Calculated properties

## HgPb₃S₃Se (R3m)
rSCAN results
volume: 25.6 Å³ per atom

## CoMnNi₆ (Pmm2), ε_[001] = +0.75%, uniaxial
DFT-PBEsol results
volume: 10.6 Å³ per atom

## AgAu₄In₆La₂Y₄Zn (Imm2)
DFT-r2SCAN results
volume: 23.7 Å³ per atom

## Co₅MoPt₆ (Immm), P = 2 GPa
DFT-PBEsol results
volume: 13.1 Å³ per atom

## NiRu₅W₂ (Amm2), +2% biaxial strain parallel to (001)
DFT-r2SCAN results
volume: 14.0 Å³ per atom

## Al₂As₅Ga₅Sb₂ (R3m), ε_[0001] = +4.5%, uniaxial
PET-OMAD-S+D3(BJ) (machine-learned potential) results
volume: 24.2 Å³ per atom

## InGeP (P63mc)
DFT-r2SCAN results
volume: 22.2 Å³ per atom

## CrNi₂S₄ (P-1)
SevenNet-0 (machine-learned potential) results
remark: not the ground state
volume: 15.0 Å³ per atom

## Ba₆HgIn₃Zn₂ (Immm)
DFT-r2SCAN results
volume: 37.0 Å³ per atom

## ZrPtS4 (P2/m), +1% uniaxial strain along [001]
HSE06+D3 results
volume: 21.1 Å³ per atom

## Ca₂NiO₆Pt (P-3m1)
LDA+U results
volume: 11.6 Å³ per atom

## Ir₆TiV (P-6m2)
SevenNet-0 (machine-learned potential) results
volume: 14.4 Å³ per atom

## S₃SeZr₂ (Fmm2), P = 12 GPa
rVV10 results
volume: 17.6 Å³ per atom

## InN₂Y₃ (P6₃/mmc), P = 16 GPa
DFT-PBEsol results
volume: 16.4 Å³ per atom

## AlO₄V (Cmcm)
DFT-r2SCAN results
volume: 10.8 Å³ per atom

## Al₇As₈In (P-3m1)
r2SCAN+D3(BJ) results
volume: 18.4 Å³ per atom

## Al₆Co₅Pt (Cmmm)
DFT-PBEsol results
volume: 11.8 Å³ per atom

## NbZr3Se5Te3 (P3m1)
r2SCAN+D3(BJ) results
volume: 26.8 Å³ per atom

## GeLu₄O₁₄Si₃ (R-3m)
DFT-r2SCAN results
volume: 10.1 Å³ per atom

## In₄IrPt₃Sr₂ (P-4m2), P = 3 GPa
PET-OMAD-S (machine-learned potential) results
volume: 21.7 Å³ per atom

## alpha-B₂Mo, +1.5% biaxial strain parallel to (11-20)
DFT-r2SCAN results
volume: 8.9 Å³ per atom
measured: unstrained B2Mo (P6/mmm): volume = 8.36 Å³/atom (diffraction)

## CoFe₃Nb₂ (R-3m)
DFT-r2SCAN results
volume: 13.6 Å³ per atom

## rock-salt ScSb (Fm-3m)
vdW-DF2 results
volume: 27.7 Å³ per atom
measured: volume = 25.14 Å³/atom (diffraction)

## FeNi₄Zn₃ (P4/mmm)
r2SCAN-L results
volume: 11.7 Å³ per atom